MS-PBEl run on FeSi2 (space group Fm-3m) finished: computed Eg = 0.00 eV [measured: FeSi2 (beta (orthorhombic), Cmce): band gap 0.81 eV (single crystal, 4 K, optical transmission)]
WC run on tetragonal Be1 Se2 Zn1 (space group P-4m2) finished: computed Eg = 2.33 eV